First-principles data

DFT (r2SCAN) run on Al3 Cu3 Sc1 Zr2 (Amm2) finished: computed bandgap energy = 0.0 eV
DFT (r2SCAN) run on Ag2 Al1 Zn1 (P2/m) finished: computed bandgap energy = 0.0 eV
hybrid DFT (HSE06) run on Ca4 I1 Sb1 Te2 (I4/mmm) finished: computed bandgap energy = 1.8 eV
DFT (r2SCAN) run on Al1 Rh6 Zn5 (Cmmm) finished: computed bandgap energy = 0.0 eV
hybrid DFT (HSE06) run on Cs2 Np1 Pa2 Se6 (C2/m) finished: computed bandgap energy = 0.0 eV
GW (G₀W₀@r2SCAN) run on Ga1 Se2 (P-1) finished: computed bandgap energy = 1.8 eV
hybrid DFT (HSE06) run on Ac2 S2 Te1 (P-3m1) finished: computed bandgap energy = 3.1 eV
hybrid DFT (HSE06) run on Au1 K3 P2 Rb2 (P6_3/mmc) finished: computed bandgap energy = 1.0 eV
hybrid DFT (HSE06) run on TlScGeCl6 (P312) finished: computed bandgap energy = 4.1 eV
hybrid DFT (HSE06) run on SrAl2O4 (P63) finished: computed bandgap energy = 5.8 eV; vs experiment: SrAl2O4 (P21): band gap = 6.5 eV
DFT (r2SCAN) run on BaPt2S3 (P41212) finished: computed bandgap energy = 1.6 eV
DFT (r2SCAN) run on La8Ag2C (C2/m) finished: computed bandgap energy = 0.0 eV
hybrid DFT (HSE06) run on Cl4 Cs2 Yb1 (I4/mmm) finished: computed bandgap energy = 2.8 eV
r2SCAN+rVV10 run on Ir3 Ni1 Sb12 (R-3) finished: computed bandgap energy = 0.0 eV
hybrid DFT (HSE06) run on K1 Na1 Se3 V1 (C2/c) finished: computed bandgap energy = 1.1 eV
GW (G₀W₀@r2SCAN) run on Mg1 Se3 Zn2 (Cc) finished: computed bandgap energy = 3.3 eV